Simulation summary

Calculations on monoclinic AlBO3 [P2_1/c] with r2SCAN0 yield a calculated band gap of 9.90 eV. With HSE06, we obtain for tetragonal Ga2Te5 [I4/m] a calculated band gap of 1.56 eV. In experiments on Ga2Te5 (I4/m), the smallest direct gap is 1.36 eV (film, optical absorption corrected for scattering). With HSE06, we obtain for monoclinic Li2Ga2O7B2 [C2/c] a calculated band gap of 5.91 eV. With HSE06+D3, we obtain for tetragonal Ga2ZnSiSb4 [I-42m] a calculated band gap of 1.08 eV. With HSEsol, we obtain for SrZnF4 [I41/a] a calculated band gap of 7.54 eV. With r2SCAN+rVV10, we obtain for monoclinic NaOH·3H2O [Cm] a calculated band gap of 5.11 eV. Calculations on tetragonal MoV2O6 [P4_2/mnm] with r²SCAN yield a calculated band gap of 0.00 eV. Calculations on InTeF7 [P-1] with r2SCAN+rVV10 yield a calculated band gap of 4.79 eV. With HSE06, we obtain for Nb5GaSb2 [I4/mcm] a calculated band gap of 0.00 eV. Calculations on monoclinic FeMnY2O6 [P2_1/c] with r²SCAN yield a calculated band gap of 0.39 eV. Calculations on rhombohedral La2Ca2O2S3 [R-3m] with HSE06 yield a calculated band gap of 3.78 eV. With HSE06, we obtain for rhombohedral In2SeS [R3m] a calculated band gap of 1.48 eV.